Computed values

MACE-MPA-0 (machine-learned potential) run on orthorhombic Sc₄BiSe₃ in Pmmm, #47 (remark: without LO-TO splitting) finished: highest-frequency Γ mode without LO–TO splitting = 248 cm⁻¹
LDA run on orthorhombic SrPtH₄ in Immm, #71 (remark: without LO-TO splitting) finished: highest-frequency Γ mode without LO–TO splitting = 2118 cm⁻¹
SevenNet-l3i5 (machine-learned potential) run on orthorhombic RuNiPt₅Al in Pmm2, #25 (remark: without LO-TO splitting) finished: highest-frequency Γ mode without LO–TO splitting = 243 cm⁻¹
PET-OMAD-S (machine-learned potential) run on cubic LaRuZn₄ in F-43m, #216 (remark: without LO-TO splitting) finished: highest-frequency Γ mode without LO–TO splitting = 268 cm⁻¹
SevenNet-0 (machine-learned potential) run on tetragonal Fe₆GaMg in P4/mmm, #123 (remark: without LO-TO splitting) finished: highest-frequency Γ mode without LO–TO splitting = 275 cm⁻¹
rVV10 run on C2H8N4O3 in P21/c, at 2 GPa (remark: without LO-TO splitting) finished: highest-frequency Γ mode without LO–TO splitting = 3406 cm⁻¹
HSE06 run on Ta2V3W in R-3m (remark: without LO-TO splitting) finished: highest-frequency Γ mode without LO–TO splitting = 390 cm⁻¹
rVV10 run on InSbTe2 in R3m (remark: without LO-TO splitting) finished: highest-frequency Γ mode without LO–TO splitting = 134 cm⁻¹
PET-OMat-S (machine-learned potential) run on tetragonal WGeO₄ in P4/mmm, #123 (remark: without LO-TO splitting) finished: highest-frequency Γ mode without LO–TO splitting = 583 cm⁻¹
PBEsol run on rhombohedral KInF₃ in R-3, #148 (remark: without LO-TO splitting) finished: highest-frequency Γ mode without LO–TO splitting = 449 cm⁻¹
PBEsol run on NbVN in P4/nmm (remark: without LO-TO splitting) finished: highest-frequency Γ mode without LO–TO splitting = 572 cm⁻¹
PET-MAD-S 1.6+D3(BJ) (machine-learned potential) run on trigonal Al₂H₂FBr₃ in P3m1, #156 (remark: without LO-TO splitting) finished: highest-frequency Γ mode without LO–TO splitting = 1178 cm⁻¹
MACE-MPA-0 (machine-learned potential) run on tetragonal RbGeO in I4/mmm, #139 (remark: doubtful: it relaxed to a cell whose proportions differ from the given one's by over 8%; without LO-TO splitting) finished: highest-frequency Γ mode without LO–TO splitting = 686 cm⁻¹
SevenNet-0 (machine-learned potential) run on trigonal Ga₆P₂NSb₃ in P3m1, #156 (remark: without LO-TO splitting) finished: highest-frequency Γ mode without LO–TO splitting = 469 cm⁻¹
MACE-MPA-0 (machine-learned potential) run on cubic CuIn₄GaO₈ in F-43m, #216 (remark: without LO-TO splitting) finished: highest-frequency Γ mode without LO–TO splitting = 500 cm⁻¹
EAM (force field) run on tetragonal Co₂Ag in I4/mcm, #140 (remark: without LO-TO splitting) finished: highest-frequency Γ mode without LO–TO splitting = 296 cm⁻¹
MACE-MPA-0 (machine-learned potential) run on cubic Sc₃TlO in Pm-3m, #221 (remark: without LO-TO splitting) finished: highest-frequency Γ mode without LO–TO splitting = 350 cm⁻¹
MACE-MPA-0 (machine-learned potential) run on tetragonal SrMnZnSb in P4/nmm, #129 (remark: not the ground state; doubtful: it relaxed to a cell whose proportions differ from the given one's by over 8%; without LO-TO splitting) finished: highest-frequency Γ mode without LO–TO splitting = 161 cm⁻¹
PBEsol run on hexagonal palladium(II) sulfide (PdS) in P6₃/mmc, #194, -1% (0001) biaxial strain (remark: without LO-TO splitting) finished: highest-frequency Γ mode without LO–TO splitting = 226 cm⁻¹; vs experimental value: unstrained PdS (tetragonal PdS, P42/m): highest zone-centre phonon 400.1 cm⁻¹ (ceramic, 10 K, Raman scattering)
r2SCAN run on tetragonal Nb₅WCr₄ in P4/mmm, #123 (remark: without LO-TO splitting) finished: highest-frequency Γ mode without LO–TO splitting = 284 cm⁻¹
HSEsol run on trigonal Fr₃HCl₂ in P-3m1, #164 (remark: without LO-TO splitting) finished: highest-frequency Γ mode without LO–TO splitting = 564 cm⁻¹
MACE-MPA-0 (machine-learned potential) run on orthorhombic Mg₄La₄BiAs₃O₂ in Amm2, #38 (remark: without LO-TO splitting) finished: highest-frequency Γ mode without LO–TO splitting = 322 cm⁻¹
HSE06 run on Mn3Ga in Pmm2 (remark: without LO-TO splitting) finished: highest-frequency Γ mode without LO–TO splitting = 237 cm⁻¹
MACE-MPA-0 (machine-learned potential) run on orthorhombic La₂NiPdZn in Imm2, #44 (remark: without LO-TO splitting) finished: highest-frequency Γ mode without LO–TO splitting = 146 cm⁻¹
r2SCAN+D3(BJ) run on C2H3P in Cmc21, at 4.5 GPa (remark: without LO-TO splitting) finished: highest-frequency Γ mode without LO–TO splitting = 3047 cm⁻¹
HSE06 run on MgIr2Sn2 in P4/nmm (remark: without LO-TO splitting) finished: highest-frequency Γ mode without LO–TO splitting = 246 cm⁻¹
PET-MAD-S 1.6 (machine-learned potential) run on YLuSb in P4/nmm (remark: without LO-TO splitting) finished: highest-frequency Γ mode without LO–TO splitting = 144 cm⁻¹
LDA run on tetragonal Fe₂PtCoNi₄ in P4/mmm, #123 (remark: without LO-TO splitting) finished: highest-frequency Γ mode without LO–TO splitting = 278 cm⁻¹
PBEsol run on orthorhombic Tl₃AgH₄ in Imm2, #44 (remark: without LO-TO splitting) finished: highest-frequency Γ mode without LO–TO splitting = 1211 cm⁻¹
PET-MAD-S 1.6 (machine-learned potential) run on gamma-zirconium monohydride, +0.8% (001) biaxial strain (remark: without LO-TO splitting) finished: highest-frequency Γ mode without LO–TO splitting = 1420 cm⁻¹
PET-OMat-S (machine-learned potential) run on rhombohedral Fe₃PtSi₄ in R3, #146 (remark: without LO-TO splitting) finished: highest-frequency Γ mode without LO–TO splitting = 435 cm⁻¹
MACE-MPA-0 (machine-learned potential) run on tetragonal K₃Na₂Br₅ in I4/mmm, #139 (remark: without LO-TO splitting) finished: highest-frequency Γ mode without LO–TO splitting = 171 cm⁻¹